DFT results

| Formula | Space group | Case | Theory | Result | observed |
|---|---|---|---|---|---|
| CsAgSn2O3 | C2 | - | r2SCAN | formation energy -1.10 eV/atom | - |
| Bi₂Mg₂Ca | P3̄m1 | +0.75% biaxial strain in the (0001) plane | rSCAN | theoretical smallest direct gap 0.960 eV | - |
| SnLaMg | P6₃/mmc | - | PBEsol | density of states within about 0.2 eV of the Fermi level 0.608 states/eV per atom; shear modulus (Hill average) 38.24 GPa; Young's modulus (Hill average) 93.26 GPa; elastic constant C11 115.8 GPa; elastic constant C12 29.17 GPa; elastic constant C13 39.55 GPa | - |
| In₅N₄P | R3m | at 5 GPa | r2SCAN+SOC | volume 16.7 Å³/atom | - |
| Mg₂SiTe₂Se₂ | Fmm2 | - | r2SCAN | density 3.787 g/cm³; mean distance to the nearest neighbour 2.439 Å; lattice constant a 8.856 Å; lattice constant b 9.192 Å; lattice constant c 10.55 Å; mean distance from Se to its nearest neighbour 2.291 Å | - |
| InTe | Pnnm | - | LDA | volume 29.5 Å³/atom | InTe (Fm-3m): volume = 29.22 Å³/atom (diffraction) |
| ordered ZnSn₀.₅Ge₀.₅N₂ | I4̄ | - | mTASK | mean electron effective mass 0.14 m_e | - |
| PtTe | R-3m | -2.4% uniaxial strain along [1-100] | r2SCAN+D3(BJ) | volume 22.7 Å³/atom | unstrained PtTe (R-3m): volume = 22.65 Å³/atom (diffraction) |